Computed values

Within r2SCAN, intermetallic BaCa2Al in No. 123 is found to have a formation energy of -0.1 eV/atom.
intermetallic SrLaMgIn in No. 99 was studied in r2SCAN, where its electrons per atom (filled shells, In 5p) equals 2.5 and its band centre from the Fermi level (filled shells, In 5p) equals -1.28 eV.
Within r2SCAN, intermetallic Co2Ir in No. 63 is found to have an interband ε2 (3 eV) of 18 and an interband ε2 (5 eV) of 7.3.
intermetallic ScPd in No. 63 was studied in r2SCAN, where its volume equals 19 Å³/atom. In the lab, ScPd (Pm-3m) shows a volume of 17.69 Å³/atom (diffraction).